skutterudite LaOs4Sb12: calculated and measured properties

Band gap: calculated: r²SCAN 0.00 eV; r²SCAN+rVV10 0.00 eV; LDA (VWN) 0.00 eV; r²SCAN+SOC 0.00 eV; PBEsol+U 0.00 eV; AM05 0.00 eV; LDA 0.00 eV; PBE 0.00 eV | measured: 0 eV (a metal, no gap)
Debye temperature: calculated: LAK 283 K; r²SCAN+D4 292 K; HSE06 299 K; HSEsol 304 K; SCAN 290 K; optB86b-vdW 273 K; revPBE 268 K; BLYP 256 K; r²SCAN 290 K; PBEsol 279 K; optB88-vdW 268 K; LDA 284 K; revPBE+D3 281 K; PBE 271 K | measured: 270 K (single crystal, calorimetric, relaxation calorimetry)
Lattice constant a: calculated: optB88-vdW 9.443 Å; HSE06 9.31 Å; PBE 9.427 Å; rev-vdW-DF2 9.389 Å; PBE0 9.307 Å; SCAN 9.311 Å; PBEsol 9.307 Å; revPBE+D3 9.267 Å; r²SCAN+rVV10 9.332 Å; r²SCAN 9.367 Å; revPBE 9.468 Å; LDA 9.25 Å; BEEF-vdW 9.479 Å; LAK 9.509 Å | measured: 9.309 Å (filled skutterudite, powder X-ray diffraction); 9.303 Å (filled skutterudite)